DFT results

LDA predicts that Cs2TlFeF6 (space group Fm-3m, cubic) (+2.25% [110]/[001] shear strain) has a largest atomic spin magnetic moment of 4.078 μB, an energy relative to the unstrained structure of 0.288 meV per atom and a shearing stress of 0.253 GPa. LDA predicts that HgBa2CuO4 (space group P4/mmm, tetragonal) (ε_biax = -1.5% in the (001) plane) (remark: without LO-TO splitting) has an ω_max(Γ) of 648 cm-1. revPBE+D3(BJ) predicts that ordered In0.5Al0.5P0.5As0.5 (space group P3m1, trigonal) (remark: without LO-TO splitting) has an ω_max(Γ) of 398 cm-1. LDA predicts that ScAl2P3 (space group P-6m2, hexagonal) has an electronic DOS in a window of about ±0.2 eV centered on the Fermi energy of 0.202 states/eV per atom. PBE0 gives K3RbSeTe4 (space group R3m, rhombohedral) a theoretical bandgap of 1.9 eV. PBE predicts that delta2-molybdenum mononitride has an electronic DOS in a window of about ±0.2 eV centered on the Fermi energy of 0.464 states/eV per atom and an average Fermi velocity of 6.988 10⁵ m/s. Experimentally, ZnTe (P63mc) has a volume of 27.59 Å³/atom (diffraction). SevenNet-0 (machine-learned potential) predicts that hexagonal zinc telluride (space group P6_3mc, hexagonal) has an average volume per atom of 30 Å³/atom. WC gives ordered Ta0.75Nb0.25C (space group Pmm2, orthorhombic) (+1.5% [001] uniaxial strain) an electronic DOS in a window of about ±0.2 eV centered on the Fermi energy of 0.857 states/eV per atom. As measured, Si0.5Ge0.5 (diamond-type random alloy, Fd-3m) has a highest zone-centre phonon of 490 cm⁻¹ (film, 300 K, Raman scattering). LDA predicts that wurtzite Si0.5Ge0.5 (space group P6_3mc, hexagonal) (ε_biax = +1% in the (0001) plane) (remark: without LO-TO splitting) has an ω_max(Γ) of 405 cm-1. RPBE gives CdGeCO (space group P3m1, trigonal) (in the SnGeCO lattice) an electronic DOS in a window of about ±0.2 eV centered on the Fermi energy of 0.529 states/eV per atom and an average Fermi velocity of 3.661 10⁵ m/s. PBE gives Pb2TiSnO6 (space group Pmm2, orthorhombic) a me* of 0.61 m_0. LDA gives Ni5Hg4Ga (space group P4/m) an electronic DOS in a window of about ±0.2 eV centered on the Fermi energy of 0.612 states/eV per atom.